Formula, Space group, System, Theory, Remark, V/N [Å3/atom], experimental value
rhombohedral Cu3NiAl4 intermetallic, R3, -, GGA-PBE, -, 13, -
tetragonal titanium tantalum oxide (TiTaO4), I-4m2, -, GGA-PBE, -, 13, -
CuInPCl, I212121, +2% biaxial strain in the (001) plane, MACE-MPA-0 (machine-learned potential), doubtful: it relaxed to a cell whose proportions differ from the given one's by over 8%, 27, -
Mg2NF, P-3m1, -, GGA-PBE, -, 12, Mg2NF (I41/amd): volume = 11.00 Å³/atom (diffraction)
In4N3P, P3m1, -, r²SCAN, -, 18, -
PtAu, Pm-3m, -, rSCAN, -, 17, -
orthorhombic RuCo6 intermetallic, Cmcm, -, GGA-PBEsol, -, 11, -
rock-salt NaCl, Fm-3m, -, GGA-PBE, -, 23, "volume = 22.43 Å³/atom (298 K, diffraction)"
cubic Ni3Au intermetallic, Pm-3m, -, r²SCAN, -, 12, -
tetragonal gold indium selenide (AuInSe2), P-4m2, -, MACE-MPA-0+D3(BJ) (machine-learned potential), -, 28, -
tetragonal NbFeCo3Cu3 intermetallic, P-4m2, -, MACE-MPA-0 (machine-learned potential), -, 12, -
Ca6As2Cl3Br3, P-4m2, -, GGA-PBEsol, -, 28, -
HfTa2WC4, R3m, -, LAK, -, 11, -
AgCuSn, I4/mmm, +1.2% uniaxial strain along [110], GGA-PBE, -, 19, -
trigonal As2AlB3N6, P3m1, pressure: 4 GPa, GFN1-xTB (tight binding), -, 10, -
cubic lanthanum rhodium boride (LaRh3B), Pm-3m, +1.5% [001] uniaxial strain, MACE-MPA-0 (machine-learned potential), -, 16, unstrained LaRh3B (Pm-3m): volume = 15.42 Å³/atom (diffraction)